When SnSe (Pnnm) is calculated with HSE06 hybrid DFT, the net magnetic moment is 0.00 μB/atom.

We ran r2SCAN meta-GGA on Ti3AlO (Cmcm) and found that its net magnetic moment is 0.00 μB/atom.

When Cu2Ge2Te3 (R-3m) is calculated with HSE06 hybrid DFT, the net magnetic moment is 0.00 μB/atom.

We ran r2SCAN meta-GGA on Ba3Ca5Mg2NiPt (Imm2) (remark: the magnetic order is undecided) and found that its net magnetic moment is 0.04 μB/atom.

When Ag2CdTiS4 (Pmn21) is calculated with r2SCAN+rVV10, the net magnetic moment is 0.00 μB/atom.

We ran HSEsol on LiAl3GeSb2 (Imm2) and found that its net magnetic moment is 0.00 μB/atom.

When BiSbC3H6Te2Cl2 (Pm) is calculated with rev-vdW-DF2, the net magnetic moment is 0.00 μB/atom.

We ran r2SCAN+U on MoO3 (Cc) and found that its net magnetic moment is 0.00 μB/atom.

We ran r2SCAN+rVV10 on PbSn3O8 (C222) and found that its net magnetic moment is 0.00 μB/atom.

We ran r2SCAN+rVV10 on AuSbTe (P213) and found that its net magnetic moment is 0.00 μB/atom.

When CrB-type MnB is calculated with revTPSS, the net magnetic moment is 0.89 μB/atom. In the lab, MnB (Cmcm) shows a saturation moment per atom of 0.77 μB (10 K, vibrating-sample magnetometry).

When Mg3GeBr3 (Pm-3m) is calculated with DFT (PBEsol) (remark: the magnetic order is undecided), the net magnetic moment is 0.00 μB/atom.

When Th2SiH2S (P-6m2) is calculated with r2SCAN meta-GGA, the net magnetic moment is 0.00 μB/atom.

We ran r2SCAN+U on K2NaWF6 (Fm-3m) (remark: the magnetic order is undecided) and found that its net magnetic moment is 0.30 μB/atom.

When In2GaTe4 (R-3m) is calculated with optB86b-vdW, the net magnetic moment is 0.00 μB/atom.

When Y3CCl3 (I4132) is calculated with r2SCAN meta-GGA, the net magnetic moment is 0.00 μB/atom.

When LaPr4Ga (P-3m1) is calculated with r2SCAN meta-GGA (remark: 4f moments left out), the net magnetic moment is 0.00 μB/atom.

We ran r2SCAN+rVV10 on YAsO3 (P21/m) and found that its net magnetic moment is 0.00 μB/atom.

We ran r2SCAN meta-GGA on NiPtS2 (Pmna) and found that its net magnetic moment is 0.00 μB/atom.

When ordered Cd0.5Zn0.5O (Pmn21) is calculated with r2SCAN meta-GGA, the net magnetic moment is 0.00 μB/atom.

When NbSiO4 (I41/amd) is calculated with r2SCAN meta-GGA, the net magnetic moment is 0.00 μB/atom.

When monoclinic HfO2 is calculated with r2SCAN meta-GGA, the net magnetic moment is 0.00 μB/atom.

We ran r2SCAN+rVV10 on ordered Mg0.75Zn0.25O (Pm-3m) and found that its net magnetic moment is 0.00 μB/atom.

We ran HSE06 hybrid DFT on TeO2 (P3121) and found that its net magnetic moment is 0.00 μB/atom.

We ran r2SCAN+rVV10 on NaMgBi (P4/nmm) and found that its net magnetic moment is 0.00 μB/atom.

We ran DFT (PBEsol) on LuMoC2 (P63/mmc) and found that its net magnetic moment is 0.00 μB/atom.

We ran HSE06+D3 on Si2OS3 (P-31m) and found that its net magnetic moment is 0.00 μB/atom.

When Sc9Ta3Mo8Ge4Si12 (Pm) is calculated with r2SCAN meta-GGA, the net magnetic moment is 0.00 μB/atom.

We ran r2SCAN meta-GGA on Mn9As3Te4 (I-4m2) (remark: the magnetic order is undecided) and found that its net magnetic moment is 0.31 μB/atom.

We ran HSE06 hybrid DFT on cristobalite-type PON (I212121) and found that its net magnetic moment is 0.00 μB/atom.

We ran r2SCAN meta-GGA on ZnBeTe2 (Pca21) and found that its net magnetic moment is 0.00 μB/atom.

When Sr4Al2TaNbO12 (P4/mmm) is calculated with HSE06 hybrid DFT, the net magnetic moment is 0.00 μB/atom.